Formula & Space group & Method & Result & experiment \\
\hline
Al10WNb & P312 & DFT-r2SCAN & formation energy -0.22 eV/atom & - \\
SnAu5 & R32 & PET-OMat-S (machine-learned potential) & V/N 18.9 Å^3/atom & volume = 17.88 Å³/atom (diffraction) \\